Q: What does PBEsol+D3(BJ) give for the (010) facet of CsH<sub>2</sub>N [P2<sub>1</sub>/m] (10.4 Å thin film)?
A: The electron affinity χ is 1.24 eV.

Task: estimate the hybrid DFT (HSE06) result for the (100) facet of lead tetroxide [Pbam] (6.8 Å thin film).
Answer: calculated E<sub>gap</sub> 2.74 eV
Measurements on bulk Pb3O4 (P42/mbc) find a band gap of 2.1 eV (powder, optical).

Q: What does DFT-PBEsol give for CsMgKTe<sub>2</sub> [C2/m]?
A: The bulk modulus B<sub>0</sub> is 13 GPa.

Q: What does DFT (r2SCAN) give for InAlTe<sub>3</sub> [P2<sub>1</sub>/c]?
A: The V/N is 35.0 Å³ per atom.